{"formula": "ScSbSeTe2", "sg": "Cm", "xc": "PET-MAD-S 1.6+D3(BJ) (machine-learned potential)", "formation energy per atom [eV/atom]": -0.78}
{"formula": "Mo3CrN4", "sg": "C2/m", "case": "at 5 GPa", "xc": "SevenNet-0 (machine-learned potential)", "V/N [Å3/atom]": 9.6}
{"formula": "HfSi5N8", "sg": "Pm", "xc": "DFT-PBEsol", "hole effective mass (harmonic mean over directions) [mₑ]": 1.184}
{"formula": "RbTaO3", "sg": "R3m", "xc": "DFT-PBEsol", "remark": "doubtful: it includes the strain energy of another functional's geometry", "E − E(Amm2) [meV atom⁻¹]": -1.01}
{"formula": "AlB2Sb3", "sg": "Fmm2", "xc": "rev-vdW-DF2", "ρ [g/cm^3]": 4.516, "mean nearest-neighbour distance [angstrom]": 2.216, "lattice parameter a [angstrom]": 3.924, "length of lattice vector c [angstrom]": 20.85, "first-shell ⟨d⟩ at the Sb site [angstrom]": 2.188}
{"formula": "beta-GaAlO3", "case": "uniaxial strain ∥ [100]: -1.6%", "xc": "DFT-PBEsol", "V/N [Å3/atom]": 10.0}
{"formula": "ordered In0.6Al0.4P", "sg": "R3m", "xc": "HSE03", "theoretical E_gap [eV]": 1.82, "expt.": "In0.6Al0.4P (alloy, P63mc): band gap 2.23 eV (nanostructure, 300 K, photoluminescence)"}
{"formula": "Sn6GePb9", "sg": "R3m", "xc": "DFT-PBE", "mean density of states in a window of roughly ±0.4 eV centred on EF [states/eV per atom]": 0.281}
{"formula": "Ta2CN", "sg": "Cm", "xc": "DFT-PBE", "remark": "doubtful: it includes the strain energy of another functional's geometry", "formation energy per atom [eV/atom]": -0.83}
{"formula": "TiO2-II", "sg": "Pbcn", "xc": "DFT-PBEsol", "V/N [Å3/atom]": 10.2, "expt.": "TiO2 (P42/mnm): volume 10.38 Å³/atom (diffraction)"}
{"formula": "Zr3CN2", "sg": "C2/m", "xc": "PET-OMat-S (machine-learned potential)", "V/N [Å3/atom]": 12.4}
{"formula": "TiVO4", "sg": "I-4m2", "case": "uniaxial strain ∥ [001]: +2.4%", "xc": "DFT-PBE", "mean density of states in a window of roughly ±0.2 eV centred on EF [states/eV per atom]": 0.562, "spin polarization P close to the Fermi level [%]": 96.99, "maximum atom-resolved spin moment [μB]": 0.795, "strain energy per atom [meV atom⁻¹]": 1.921, "uniaxial normal stress (compression negative) [GPa]": 2.090}
{"formula": "CuPF4", "sg": "Cmmm", "case": "at 12 GPa", "xc": "DFT (LDA)", "magnetic moment [Bohr magnetons per atom]": 0.00}
{"formula": "WSeTe", "case": "2D sheet, +1.2% equibiaxial in-plane strain", "xc": "Stillinger-Weber (force field)", "lowest q = 0 optical phonon frequency ν_opt (minus sign if imaginary) [1/cm]": 130.4}
{"formula": "TaNb3C4", "sg": "Pmm2", "xc": "PET-MAD-S 1.6 (machine-learned potential)", "V/N [Å3/atom]": 11.6}
{"formula": "NbMo2ReS8", "sg": "P-6m2", "case": "-1.5% equibiaxial strain in (0001), other strain components zero", "xc": "PBE+D3(BJ)", "mean density of states in a window of roughly ±0.4 eV centred on EF [states/eV per atom]": 0.399, "spin polarization P close to the Fermi level [%]": 10.10, "maximum atom-resolved spin moment [μB]": 0.385, "strain energy per atom [meV atom⁻¹]": 6.157, "average of the two in-plane principal stresses (tension taken as positive) [GPa]": -3.393}
{"formula": "Ga2PSb", "sg": "P-4m2", "case": "on the lattice of In2PSb", "xc": "SevenNet-0 (machine-learned potential)", "C44 [GPa]": 14.22, "Poisson's ratio (Voigt–Reuss–Hill average)": -0.017, "speed of sound (longitudinal, polycrystalline) [km s⁻¹]": 2.653, "transverse acoustic velocity vT in polycrystalline form [km s⁻¹]": 1.892, "Debye temperature ΘD from the average sound velocity [K]": 193.5}
{"formula": "NiCo2Si6", "sg": "P-3m1", "xc": "LAK", "mean density of states in a window of roughly ±0.2 eV centred on EF [states/eV per atom]": 0.210}
{"formula": "TaTiIr4", "sg": "F-43m", "xc": "DFT-PBEsol", "V/N [Å3/atom]": 15.6}
{"formula": "Co2GaAl", "sg": "P4/mmm", "xc": "DFT-PBE", "V/N [Å3/atom]": 11.8}
{"formula": "CrReS6", "sg": "P4/m", "xc": "DFT-PBEsol", "lattice parameter a [angstrom]": 5.819, "length of lattice vector c [angstrom]": 4.468, "ρ [g/cm^3]": 4.725, "mean nearest-neighbour distance [angstrom]": 2.162, "shortest Re nearest-neighbour distance [angstrom]": 2.234, "maximum first-shell Re–neighbour separation r_max [angstrom]": 2.335}
{"formula": "Fe3CoNi8", "sg": "Pmmm", "xc": "SevenNet-l3i5 (machine-learned potential)", "remark": "without LO-TO splitting", "highest phonon wavenumber at q = 0 (without LO–TO splitting) [1/cm]": 275}
{"formula": "TiSnSe4", "sg": "P2/m", "xc": "DFT-PBEsol", "mean density of states in a window of roughly ±0.2 eV centred on EF [states/eV per atom]": 0.299}
{"formula": "tetragonal Ru2Si3", "sg": "P-4c2", "case": "+0.75% biaxial strain parallel to (001)", "xc": "DFT-PBEsol", "lattice parameter a [angstrom]": 5.592, "length of lattice vector c [angstrom]": 8.793, "ρ [g/cm^3]": 6.919, "mean nearest-neighbour distance [angstrom]": 2.328, "shortest Si nearest-neighbour distance [angstrom]": 2.304, "maximum first-shell Si–neighbour separation r_max [angstrom]": 2.431, "expt.": "unstrained Ru2Si3 (tetragonal, P-4c2): a = 5.52 Å, density 6.96 g/cm³ (300 K)"}
{"formula": "ordered W0.5Mo0.5", "sg": "Cmme", "case": "+1.6% biaxial strain parallel to (001)", "xc": "DFT-r2SCAN", "mean density of states in a window of roughly ±0.2 eV centred on EF [states/eV per atom]": 0.486, "strain energy per atom [meV atom⁻¹]": 11.41, "average of the two in-plane principal stresses (tension taken as positive) [GPa]": 7.283}
{"formula": "PtIrGeSi", "sg": "P4mm", "xc": "PET-OMat-S (machine-learned potential)", "V/N [Å3/atom]": 15.2}
{"formula": "Ga4AlP5", "sg": "R3m", "xc": "DFT-PBE", "formation energy per atom [eV/atom]": -0.46}
{"formula": "CeSb", "sg": "Fm-3m", "case": "-1% biaxial strain parallel to (001)", "xc": "DFT (LDA)", "theoretical E_gap [eV]": 0.00, "expt.": "unstrained CeSb (Fm-3m): band gap 0 eV (a metal, no gap)"}
{"formula": "YAl2BN4", "sg": "Cm", "case": "at a pressure of 6 GPa", "xc": "AM05", "CBM effective mass [mₑ]": 0.88}
{"formula": "K4HI3", "sg": "P4/mmm", "xc": "DFT-PBEsol", "C13 [GPa]": 3.59, "C33 [GPa]": 29.67, "C44 [GPa]": 3.84}
{"formula": "FeO", "sg": "P42/mmc", "case": "using the CuO cell parameters", "xc": "DFT-PBE", "magnetic moment [Bohr magnetons per atom]": 1.40}
{"formula": "In6As5N", "sg": "P31m", "case": "+1.2% biaxial strain parallel to (0001)", "xc": "DFT (LDA)", "strain energy per atom [meV atom⁻¹]": 3.054, "average of the two in-plane principal stresses (tension taken as positive) [GPa]": 1.589}